1. YAuSn (P6₃mc), (101̄0)-oriented surface, 16.3-Å-thick slab: DFT-PBE mean distance to the nearest neighbour 2.877 Å, distance between the film's outermost nuclei 15.27 Å, shortest distance between two atoms 2.804 Å
2. Ga₂TeSe (P3m1), As_Se center (site 2 of 4), doped with 25% arsenic: HSE06+D3(BJ)-ATM (remark: doubtful) net spin moment of the cell 0.125 μB, largest spin moment on one atom 0.059 μB
3. Al₄SiO₈ (C2/m), (001)-oriented surface, 14.8-Å-thick slab: RPBE ionization potential 6.40 eV
4. CuAl2-type Zr₂Ni, (101)-oriented surface, 4.1-Å-thick slab: DFT-r2SCAN density of states within about 0.2 eV of the Fermi level 1.114 states/eV per atom
5. Au₂InGa₂ (P6₃/mmc), (0001)-oriented surface, 13.2-Å-thick slab: DFT-r2SCAN (remark: doubtful: it includes the strain energy of another functional's geometry) surface energy 0.75 J/m²
6. AlIn₂P₂As (Cm): PET-MAD-S 1.6+D3(BJ) (machine-learned potential) formation energy -0.44 eV per atom
7. C15 TaV2 (Fd-3m), neutral N interstitial, 24-atom cell: DFT-r2SCAN (remark: doubtful) density of states within about 0.4 eV of the Fermi level 0.675 states/eV per atom
8. HfSiTe (P4/nmm), Zr substituting for Hf, 12.5% Zr: r2SCAN+D3(BJ) density of states within about 0.4 eV of the Fermi level 0.207 states/eV per atom
9. HfZr₃O₈ (Pmm2), Fᵢ[0] center, 24 atoms per supercell, pure elements as reference: DFT-PBEsol formation energy 0.77 eV
10. rock-salt scandium monobismuthide: DFT-PBEsol lattice constant a 5.942 Å, density 8.041 g/cm³, mean distance to the nearest neighbour 2.971 Å, shortest distance between two atoms 2.971 Å [experiment: a = 5.95 Å (NaCl type)]
11. Nb2GeSe (Imm2), (100) surface, 6.9 Å film: PBE+SOC work function 4.36 eV
12. ZnO (zinc monoxide), (101̄0)-oriented surface, 8.5-Å-thick slab: DFT-PBE ionization potential 5.81 eV [experiment: ionisation energy = 8 eV ((10-10) face)]
13. L12 Au₃Ni (Pm3̄m), (111)-oriented surface, 9.2-Å-thick slab: DFT-PBE (remark: doubtful) density of states within about 0.2 eV of the Fermi level 0.754 states/eV per atom
14. Cu3Ni3Se5S (P3m1): DFT-r2SCAN formation energy -0.19 eV per atom
15. Ta₂Se₃S (P3m1): PBE+D3(BJ) density 8.565 g/cm³, mean distance to the nearest neighbour 2.553 Å, lattice constant a 3.410 Å, lattice constant c 12.15 Å, mean distance from Se to its 3 nearest neighbours 2.593 Å, mean distance from S to its 3 nearest neighbours 2.474 Å
16. ZnSiN₂ (zinc silicon nitride) (P3m1), (112̄0)-oriented surface, 7.6-Å-thick slab: DFT-PBEsol theoretical band gap 1.09 eV
17. Be₂B (diberyllium boride), (111)-cut slab, thickness of about 11 Å, with substitution of the outermost Be by Mn: RPBE density of states within about 0.2 eV of the Fermi level 0.514 states/eV per atom, spin polarisation near the Fermi level -52.67 %, largest spin moment on one atom 3.138 μB
18. rock-salt InN (Fm-3m), (001) surface, 11.8 Å film: DFT-PBE work function 4.28 eV
19. vulcanite (cupric telluride) (Pmmn): PBE+D3(BJ) lattice constant a 3.139 Å, lattice constant b 3.991 Å, lattice constant c 6.798 Å, density 7.453 g/cm³, mean distance to the nearest neighbour 2.589 Å, mean spacing of the layers 6.798 Å [experiment: a = 3.149, b = 4.086, c = 6.946 Å (on the paper's own axes), density = 7.09 g/cm³ (orthorhombic, 298 K)]
20. Si₂CGe (Pmn2₁), In_Si center (3-fold site), doped with 12.5% indium: DFT (LDA) density of states within about 0.4 eV of the Fermi level 0.094 states/eV per atom
21. Cd6TeS3Se2 (Cm), neutral Se vacancy (site 1 of 2), 36-atom cell, from the pure elements: DFT-r2SCAN formation energy 2.68 eV
22. D03 Fe₃Co (Fm3̄m): EAM (force field) volume 11.6 Å³ per atom
23. WTiSi2 (P-6m2), (010) surface, 8.9 Å film: PET-OMAD-S (machine-learned potential) surface energy 2.23 J/m²
24. AlGa₂N₃ (P3̄m1), (101̄0)-oriented surface, 10.3-Å-thick slab: DFT-PBE work function 5.30 eV
25. ScBSe₃ (I4̄m2), (100)-oriented surface, 7.2-Å-thick slab: DFT-r2SCAN (remark: doubtful: it includes the strain energy of another functional's geometry) surface energy 0.31 J/m²
26. Mg₂SnO₄ (magnesium orthostannate) (Pbam), (010)-oriented surface, 14.7-Å-thick slab: DFT-PBEsol mean distance to the nearest neighbour 1.994 Å, distance between the film's outermost nuclei 13.09 Å, shortest distance between two atoms 1.867 Å
27. Ta₄CP₃ (Pm3̄m): PET-OMat-S (machine-learned potential) (remark: doubtful: the cell and its end members may not have kept one structure) energy of mixing from TaC and TaP in the Fm-3m structure 221.9 meV/atom
28. CaCo₂As₂, (101)-cut slab, thickness: approx. 11 Å, indexing: ordered cell, substitution: Sb for outermost As: DFT-PBEsol density of states within about 0.2 eV of the Fermi level 0.806 states/eV per atom, spin polarisation near the Fermi level 1.51 %, largest spin moment on one atom 0.034 μB
29. ZrWN2 (P-6): PET-MAD-S 1.6 (machine-learned potential) bulk modulus 282 GPa
30. Pd2BiSb (P-6m2), neutral Sb interstitial, 32-atom cell, from the pure elements: DFT-r2SCAN (remark: doubtful: it includes the strain energy of another functional's geometry) formation energy 1.49 eV
31. ScCu₂N₂I (P6̄m2): DFT-r2SCAN density of states within about 0.4 eV of the Fermi level 0.738 states/eV per atom
32. TaWTe₄ (P6̄m2), I_Te center (next to 3 W), doped with 25% iodine: rev-vdW-DF2 density of states within about 0.4 eV of the Fermi level 0.847 states/eV per atom